{"compound": "gold mercury hydride AuHgH3", "space_group": "Pm-3m, no. 221", "method": "PET-MAD-S 1.6 (machine-learned potential)", "remark": "without LO-TO splitting", "highest Γ-point phonon frequency [1/cm]": 1099}
{"compound": "In3GaP4", "space_group": "P-43m", "method": "PBE+D3", "volume [Å^3/atom]": 24.6}
{"compound": "TlIn3SbBi3", "space_group": "Amm2, no. 38", "system": "biaxially strained by +1.5% in the (001) plane", "method": "MACE-MPA-0 (machine-learned potential)", "strain energy per atom [meV/atom]": 1.524, "avg. in-plane stress (+ = tension) [GPa]": 0.536}
{"compound": "PbSi7C8", "space_group": "P3m1, no. 156", "system": "P = 20 GPa", "method": "PET-OMat-S (machine-learned potential)", "min. optical phonon freq. at Γ (imag. as negative) [1/cm]": 52.27}
{"compound": "lanthanum nickel tin germanide LaNi2SnGe", "space_group": "I4mm, no. 107", "method": "DFT-r2SCAN", "remark": "doubtful: it includes the strain energy of another functional's geometry", "formation energy [eV atom⁻¹]": -0.62}
{"compound": "cesium niobium oxide Cs3NbO8", "space_group": "I-42m, no. 121", "system": "with the lattice vectors of Rb3NbO8", "method": "HSE06@PBE", "calculated energy band gap [eV]": 5.20}
{"compound": "tungsten tantalum telluride WTaTe4", "system": "ultrathin sheet, in-plane εxx = εyy = -0.75%", "method": "DFT-PBE", "electron work function [eV]": 4.74}
{"compound": "Ni3Pd", "space_group": "Fm-3m", "system": "at 7.5 GPa", "method": "DFT-PBE", "net spin moment [μB per atom]": 0.51, "observed": "Ni0.75Pd0.25 (alloy, Fm-3m) at ambient pressure: saturation moment per atom = 0.59 μB"}
{"compound": "rubidium calcium vanadium oxide RbCa2V3O10", "space_group": "P4/mmm, no. 123", "method": "PBE+U", "net spin moment [μB per atom]": 0.00}
{"compound": "molybdenum cobalt nickel silicide Mo2CoNiSi2", "space_group": "R-3m, no. 166", "system": "+1.5% uniaxial deformation along [11-20]", "method": "DFT-PBEsol", "volume [Å^3/atom]": 14.3}
{"compound": "Co-Ni-Sn compound CoNi2Sn6", "space_group": "I4/mmm, no. 139", "method": "PET-OMat-S (machine-learned potential)", "formation energy [eV atom⁻¹]": -0.14}
{"compound": "manganese cobalt nitride Mn5Co3N2", "space_group": "Pmm2, no. 25", "system": "[010]–[100] shear strain: +1.2%", "method": "AM05", "remark": "doubtful", "electronic DOS in a window of about ±0.2 eV centered on the Fermi energy [states/eV per atom]": 0.768, "spin polarisation of the electronic states near the Fermi level [%]": 29.27, "max. atomic spin moment ms [μ_B]": 3.260}